DFT results

r2SCAN+rVV10 predicts that scheelite-type NaBiW2O8 (I-4) has a volumetric mass density of 7.75 g/cm^3, a ΔE vs. competing phases of -13 meV per atom and a cohesive energy of the solid of 5.80 eV atom⁻¹. DFT (r2SCAN) gives tetragonal HoAgSe2 (I-42d) a cell volume per atom of 30 Å^3/atom. rev-vdW-DF2 gives tetragonal MgTe2 (P-421m) a cell volume per atom of 32 Å^3/atom. In the lab, MgTe2 (Pa-3) shows a volume of 28.89 Å³/atom (diffraction). r2SCAN+U predicts that orthorhombic LiCrTcO4 (C2221) has a net magnetization of 0.0 μ_B/atom. r2SCAN+rVV10 predicts that tetragonal Li2CuInAs2 (I-42d) has a cell volume per atom of 18 Å^3/atom. DFT (r2SCAN) gives γ-MgH2 (Pbcn) a net magnetization of 0.0 μ_B/atom. r2SCAN+U predicts that tetragonal Zn2CrO4 (I-42d) has a volumetric mass density of 4.83 g/cm^3 and a ΔE vs. competing phases of 123 meV per atom. HSE06 with spin-orbit coupling predicts that ZnIn2Te4 (I-4) has a ΔEg (smallest vertical gap minus band gap, HSE06 with SOC) of 0.00 eV and a spin–orbit lowering of the HSE06 gap Eg of 0.31 eV. hybrid DFT (HSE06) gives hexagonal RbNa(NO3)2 (P-6m2) a calculated direct gap Eg^dir of 4.47 eV. DFT (PBE) gives tetragonal Sr2Cu3O4Br2 (I4/mmm) a calculated energy band gap of 0.0 eV. r2SCAN+rVV10 predicts that monoclinic Gd3NCl6 (C2/m) has a heat of formation of -2.5 eV atom⁻¹. DFT (PBE) predicts that monoclinic Li2Mn3V2Cl12 (C2/m) has a cell volume per atom of 21 Å^3/atom. hybrid DFT (HSE06) gives KPb2BiO6 (C2/m) a calculated direct gap Eg^dir of 2.60 eV. DFT (r2SCAN) gives trigonal Li3YP2 (P-3m1) a heat of formation of -1.2 eV atom⁻¹. DFT (r2SCAN) gives orthorhombic PaNiOs (Imma) a heat of formation of -0.4 eV atom⁻¹. DFT (r2SCAN) predicts that monoclinic La2Mn2O5N (C2) has a net magnetization of 0.0 μ_B/atom.